Computed values

AlGa3Se3Te in P3m1 / HSE06+D3 / effective mass of electrons 0.20 m0
AgF4Sb in P4/mmm / PBEsol / effective mass of electrons 0.48 m0
GeSi5 in C222, +3% (001) biaxial strain / HSE06 / effective mass of electrons 0.26 m0
Y2ZnHfO6 in C2/m / r2SCAN / effective mass of electrons 0.63 m0
Ag2AlH6Na in Fm-3m / r2SCAN / effective mass of electrons 0.51 m0
LiAg2PS4 in I-42m / PBEsol / effective mass of electrons 0.29 m0
Bi2IInS4 in C2/m, +3% (001) biaxial strain / PBEsol / effective mass of electrons 0.36 m0
C6BrI2N3O6 in C2 / r²SCAN+D3(BJ) (remark: doubtful) / effective mass of electrons 4.26 m0
C14H4S12 in P-1, -1% (001) biaxial strain / rVV10 / effective mass of electrons 2.51 m0
GaIn3SSe3 in R3m, shear strain of +3.6% between the [11-20] and [0001] directions / LDA / effective mass of electrons 0.08 m0
Cl in Cmce, +1.5% uniaxial strain along [100] / HSE06+D3 (remark: doubtful: the cell may not be fully relaxed) / effective mass of electrons 3.88 m0
CaHf2O6Sr in P4/mmm / rev-vdW-DF2 / effective mass of electrons 0.49 m0
ordered In0.2Ga0.8N in Cm / r²SCAN+rVV10 / effective mass of electrons 0.13 m0
Sr2AlNbO6 in P4/mmm / r2SCAN (remark: doubtful) / effective mass of electrons 0.43 m0
O11Sc2Si4 in P-1, +1.6% [100] uniaxial strain / r²SCAN+D3(BJ) (remark: doubtful) / effective mass of electrons 1.64 m0
lithium orthothiostannate in I-42m / TASK / effective mass of electrons 1.33 m0
C4Cl3CoO4Si in R3 / rVV10 / effective mass of electrons 3.52 m0
AlIn3N5Sc in Imm2 / mBJ / effective mass of electrons 0.24 m0
Ag2CdS2Se2Si in C2, +0.8% [010] uniaxial strain / HSE06 / effective mass of electrons 0.18 m0
FeP4Ru in P2/m, -1% (001) biaxial strain / HSE06 / effective mass of electrons 0.72 m0
wurtzite ZnTe in P63mc / PBEsol / effective mass of electrons 0.09 m0; vs experiment: ZnTe (F-43m): electron mass 0.13 m_e
GaIn6Sb7 in R3 / HSE06 / effective mass of electrons 0.02 m0
C2H6Hg in P21/c, shear strain of +3.38% between the [001] and [010] directions / r²SCAN+D3(BJ) / effective mass of electrons 0.76 m0
MgIn2SiN4 in I-42m, +1.6% biaxial strain in the (001) plane / MS0 / effective mass of electrons 0.19 m0
C17H10N5O8Se4 in P-1 / rMS-RPBEl (remark: doubtful) / effective mass of electrons 6.49 m0
CaMgO10Ti4 in Amm2 / r2SCAN (remark: doubtful) / effective mass of electrons 1.35 m0
BaGa2O7P2 in R32 / PBEsol (remark: doubtful: the cell's symmetry or starting geometry may have kept it from a lower structure) / effective mass of electrons 2.04 m0
GeO4Si3Sr12 in Pm, +3% [001] uniaxial strain, lateral dimensions fixed / r2SCAN / effective mass of electrons 0.23 m0
Ag4AlGa3Te8 in C2 / PBEsol+D3 / effective mass of electrons 0.05 m0
ZrGeO4 in R-3m / PBEsol / effective mass of electrons 0.47 m0
As3Li4PSr4 in Pm, P = 1 GPa / PBEsol+D3(BJ) / effective mass of electrons 0.49 m0
BrCa2CrO3 in P4/nmm / r²SCAN+rVV10 (remark: not the ground state) / effective mass of electrons 2.00 m0